Calculated properties

Calculations on monoclinic NbMo2WTe8 (space group Pm) with PBE+D3(BJ) yield a ⟨dNN⟩ (Nb site, 8-fold coordination) of 2.820 Å.
Calculations on 1T-tungsten disulphide with rev-vdW-DF2 yield a mass per unit volume of 7.665 g/cm3, a ⟨dNN⟩ of 2.429 Å, a lattice parameter along the a axis of 3.204 Å, a length of lattice vector c of 6.041 Å and a minimum distance from W to any other atom of 2.429 Å. As measured, WS2 (tungstenite, P63/mmc) has a density of 7.7325 g/cm³ (X-ray).
With DFT (PBE), we obtain for hexagonal chromium disilicide an elastic stiffness constant C33 of 407.1 GPa, an elastic stiffness constant C44 of 154.8 GPa, a Voigt-Reuss-Hill Poisson ratio ν_VRH of 0.182, a longitudinal sound speed in the polycrystalline material of 8.946 km s⁻¹, a transverse wave speed cT in a polycrystalline solid of 5.577 km s⁻¹ and a Debye temperature from elastic constants of 802.6 K. As measured, CrSi2 (P6222) has a C33 of 385.2 GPa (single crystal), a C44 of 149.1 GPa (single crystal), a Poisson's ratio of 0.16 (single crystal) and a Debye temperature of 793 K (single crystal, from elastic constants, from the single-crystal elastic constants of Nakamura).
With DFT (PBE), we obtain for tetragonal CaBe3O4 (space group I-42m) an E_f of -2.50 eV/atom.
Calculations on tetragonal CuCaO2 (space group P4/mmm) with MACE-MPA-0 (machine-learned potential) yield a modulus of rigidity (Hill average) of 68.62 GPa, a VRH-averaged elastic modulus E of 174.3 GPa, an elastic stiffness constant C11 of 275.9 GPa, an elastic stiffness constant C12 of 142.2 GPa, an elastic stiffness constant C13 of 37.52 GPa and an elastic stiffness constant C33 of 198.5 GPa.
Calculations on zinc-blende Si0.5Ge0.5 with GFN1-xTB (tight binding) yield a volume per atom of 23.1 Å^3/atom.
Calculations on rhombohedral indium sesquioxide (space group R-3) (+3.6% [0001]/[11-20] shear strain) with DFT (PBEsol) yield an energy difference ΔE with respect to the unstrained lattice of 2.585 meV per atom and a shear stress of 1.721 GPa.
With DFT (PBEsol), we obtain for an isolated sheet of InSbSeTe2 a lowest zone-center optical phonon frequency (negative if imaginary) of 19.94 cm^-1.
With r2SCAN meta-GGA, we obtain for hexagonal NbTa2N3 (space group P-62m) (uniaxial [0001] strain of +3%) a computed band gap of 0.00 eV.
With PET-OMAD-S (machine-learned potential), we obtain for tetragonal YMg2CP (space group P4mm) an elastic stiffness constant C44 of 53.00 GPa, a Voigt-Reuss-Hill Poisson ratio ν_VRH of 0.236, a longitudinal sound speed in the polycrystalline material of 6.594 km s⁻¹, a transverse wave speed cT in a polycrystalline solid of 3.875 km s⁻¹ and a Debye temperature from elastic constants of 489.9 K.
Calculations on ScPd5 (space group F-43m) with PET-OMat-S (machine-learned potential) yield a volume per atom of 16.7 Å^3/atom.
With DFT (PBEsol), we obtain for anti-Ruddlesden–Popper Ca4As2O (space group I4/mmm) a computed direct band gap of 1.358 eV.
Calculations on elpasolite dipotassium sodium aluminum hexafluoride with r2SCAN meta-GGA yield a lattice parameter along the a axis of 8.067 Å, a mass per unit volume of 3.063 g/cm3 and a ⟨dNN⟩ of 2.063 Å. Experimentally, K2NaAlF6 (Fm-3m) has a = 8.118 Å (295 K, powder X-ray diffraction) and a density of 2.99 g/cm³ (elpasolite, measured specific gravity).
With PBE+D3(BJ), we obtain for monoclinic Hf3S4Se2 (space group Cm) a minimum first-shell distance around S of 2.522 Å and a longest S–neighbour distance in the first coordination sphere of 2.548 Å.
With DFT (PBE), we obtain for β-trisilicon tetranitride (space group P63/m) (relaxed from P63) a computed direct band gap of 4.490 eV. In experiments on Si3N4 (Fd-3m), the band gap is 4.85 eV (powder, soft X-ray emission and absorption).
Calculations on orthorhombic ordered In0.5Ga0.25Al0.25Sb (space group Fmm2) (biaxial ε∥ = +1.5%, (001) plane) with MACE-MPA-0+D3(BJ) (machine-learned potential) yield an energy difference ΔE with respect to the unstrained lattice of 2.333 meV per atom and a mean in-plane stress σ∥ (positive = tensile) of 0.783 GPa.